Calculated properties

compound; space group; measured; method; result
Mo₂MnO₇; P4₂/m, No. 84; -; DFT (PBE); "largest atomic magnetic moment 3.73 μ_B; saturation magnetisation μ_0M_s 0.00 T; energy of the lowest non-ferromagnetic order relative to the ferromagnetic state -28 meV per magnetic atom"
MnCaF₅; C2/c, No. 15; -; DFT (PBE); "largest atomic magnetic moment 3.10 μ_B; saturation magnetisation μ_0M_s 0.00 T; energy of the lowest non-ferromagnetic order relative to the ferromagnetic state -9 meV per magnetic atom"
FeBaO₃; R3m, No. 160; FeBaO3 (cubic perovskite, Pm-3m): saturation moment per atom = 0.7 μB (powder, in a saturating field, magnetisation); r2SCAN+U; "largest atomic magnetic moment 3.77 μ_B; saturation magnetisation μ_0M_s 0.00 T; energy of the lowest non-ferromagnetic order relative to the ferromagnetic state -63 meV per magnetic atom"
Cu₂UAs₂; P3̄m1, No. 164; -; DFT (r2SCAN); "largest atomic magnetic moment 2.08 μ_B; abs((N_↑ − N_↓)/(N_↑ + N_↓)) at EF 67 %"